{"compound": "SnFe2I6", "space_group": "C2/m", "method": "DFT-r2SCAN", "remark": "doubtful: it includes the strain energy of another functional's geometry", "formation energy per atom [eV atom⁻¹]": -0.53}
{"compound": "Cs2HgSiSe4", "space_group": "I-4", "method": "PET-OMAD-S (machine-learned potential)", "cell volume per atom [Å³ per atom]": 32.7}
{"compound": "HfW2Si2C5", "space_group": "R3m", "method": "DFT-r2SCAN", "remark": "doubtful: the average over energy may be far from the value at the Fermi level itself, and can even change the other way", "D(E) averaged from about 0.2 eV below to about 0.2 eV above EF [states/eV per atom]": 0.315}
{"compound": "NaAuZn2Sn", "space_group": "I4mm", "method": "AM05", "calculated band gap Eg [eV]": 0.00}
{"compound": "gamma-H2CdO2", "method": "DFT-HSE06", "calculated band gap Eg [eV]": 3.44, "expt.": "H2CdO2 (P-3m1): band gap = 4.45 eV (nanostructure, 40 nm, optical absorption)"}
{"compound": "Li2HgSnSeTe3", "space_group": "Cm", "system": "uniaxial [010] strain of +0.8%", "method": "DFT-HSE06", "lowest optical phonon frequency at Γ (imaginary shown as negative) [cm-1]": 34.70}
{"compound": "Ga2AlN2Sb", "space_group": "Cm", "method": "PET-OMat-S (machine-learned potential)", "lowest optical phonon frequency at Γ (imaginary shown as negative) [cm-1]": 67.39}
{"compound": "AgAlSiSe4", "space_group": "I-4", "method": "DFT-HSE06", "calculated band gap Eg [eV]": 2.87}
{"compound": "spinel Ni2GeO4", "system": "P = 4 GPa", "method": "DFT-HSE06", "lowest optical phonon frequency at Γ (imaginary shown as negative) [cm-1]": 170.8}
{"compound": "Cu2In4SbPS4", "space_group": "C222", "method": "PET-OMat-S (machine-learned potential)", "Hill shear modulus [GPa]": 22.55, "Hill-averaged Young's modulus [GPa]": 59.60, "Poisson's ratio (Voigt–Reuss–Hill average)": 0.322, "longitudinal sound velocity vl (polycrystalline) [km/s]": 4.199, "S-wave velocity of the polycrystalline material [km/s]": 2.153, "θD from the mean sound velocity [K]": 246.6}
{"compound": "CaZnCu", "space_group": "P4/nmm", "method": "MACE-MPA-0 (machine-learned potential)", "C44 [GPa]": 26.11, "Poisson's ratio (Voigt–Reuss–Hill average)": 0.303, "longitudinal sound velocity vl (polycrystalline) [km/s]": 3.753, "S-wave velocity of the polycrystalline material [km/s]": 1.995, "θD from the mean sound velocity [K]": 240.2}
{"compound": "Rb2SiH6", "space_group": "Fm-3m", "method": "HISS+SOC", "calculated band gap Eg [eV]": 3.64}
{"compound": "Rb3SbSe4", "space_group": "I-43m", "method": "DFT (LDA)", "formation energy per atom [eV atom⁻¹]": -0.84}
{"compound": "Ta2Ru2IrCo3", "space_group": "C2/m", "method": "HISS+SOC", "D(E) averaged from about 0.2 eV below to about 0.2 eV above EF [states/eV per atom]": 0.460}
{"compound": "Sr2AlNbO6", "space_group": "P4/mmm", "method": "DFT-r2SCAN", "formation energy per atom [eV atom⁻¹]": -3.29}
{"compound": "BeCdO2", "space_group": "I-42d", "system": "P = 1.5 GPa", "method": "DFT-HSE06", "calculated band gap Eg [eV]": 2.93}
{"compound": "Hg2SnSiAs4", "space_group": "I-4", "method": "DFT (LDA)", "remark": "doubtful: it includes the strain energy of another functional's geometry", "formation energy per atom [eV atom⁻¹]": 0.00}
{"compound": "Ti4PdAg", "space_group": "Cmmm", "method": "WC", "D(E) averaged from about 0.2 eV below to about 0.2 eV above EF [states/eV per atom]": 0.596}
{"compound": "Ca2MgSe3", "space_group": "P-3m1", "method": "M08-HX", "calculated lowest direct bandgap [eV]": 6.128}
{"compound": "Mo3Cu", "space_group": "Immm", "method": "optB88-vdW", "formation energy per atom [eV atom⁻¹]": 0.26}
{"compound": "InGaS2", "space_group": "P21/m", "system": "+1.6% biaxial strain in the (010) plane", "method": "DFT-r2SCAN", "cell volume per atom [Å³ per atom]": 29.1}
{"compound": "Al2O3", "space_group": "Pnma", "method": "DFT-r2SCAN", "remark": "doubtful: the cells may differ in a second way, such as a distortion that only some of them made, so their differences needn't come from the stated change", "calculated lowest direct bandgap [eV]": 4.466, "expt.": "Al2O3 (R-3c): band gap = 8.8 eV"}
{"compound": "Rb5KO2Te", "space_group": "P4/mmm", "method": "DFT-r2SCAN", "calculated lowest direct bandgap [eV]": 0.407}
{"compound": "half-Heusler TiIrSb", "space_group": "F-43m", "method": "RPA@r²SCAN", "formation energy per atom [eV atom⁻¹]": -0.85}